Computed values

Task: estimate the vdW-DF-cx result for orthorhombic CaZnCu₄ (#65).
Answer: volume per atom 15.1 Å³/atom

Task: estimate the PBEsol result for orthorhombic LiH₂OCl (#63).
Answer: volume per atom 10.7 Å³/atom
As measured, it has a volume of 11.26 Å³/atom (173 K, diffraction).

Q: What does PBEsol give for tetragonal Hf₃C₂N (#139)?
A: The volume per atom is 12.0 Å³/atom.

Q: What does MACE-MPA-0 (machine-learned potential) give for Hf2S (P63/mmc)?
A: The volume per atom is 19.6 Å³/atom.

Task: estimate the PBE+D3(BJ) result for WTe2 (Pmn21).
Answer: volume per atom 24.5 Å³/atom

Task: estimate the PET-OMat-S (machine-learned potential) result for orthorhombic Fe₂Co₂PtNi (#38).
Answer: volume per atom 12.0 Å³/atom

Task: estimate the PBEsol+D3(BJ) result for Na4Mg2SeS3 (Fmm2).
Answer: volume per atom 24.4 Å³/atom

Task: estimate the PET-OMat-S (machine-learned potential) result for orthorhombic K₂MnTe₂ (#72).
Answer: volume per atom 37.5 Å³/atom
Experimentally, it has a volume of 36.25 Å³/atom (diffraction).

Q: What does LDA give for defect chalcopyrite CdGa2Te4 (I-4)?
A: The volume per atom is 30.8 Å³/atom.
Measurements on CdGa2Te4 (I-4) find a volume of 31.32 Å³/atom (diffraction).

Q: What does r2SCAN give for monoclinic AlGa₄AsSb₄ (#8)?
A: The volume per atom is 27.7 Å³/atom.

Task: estimate the r2SCAN result for tetragonal ThOs₂Si₂ (#139).
Answer: volume per atom 17.4 Å³/atom

Q: What does r2SCAN+D3(BJ) give for cubic ordered Al₀.₂₅Ga₀.₇₅N (#215)?
A: The volume per atom is 11.1 Å³/atom.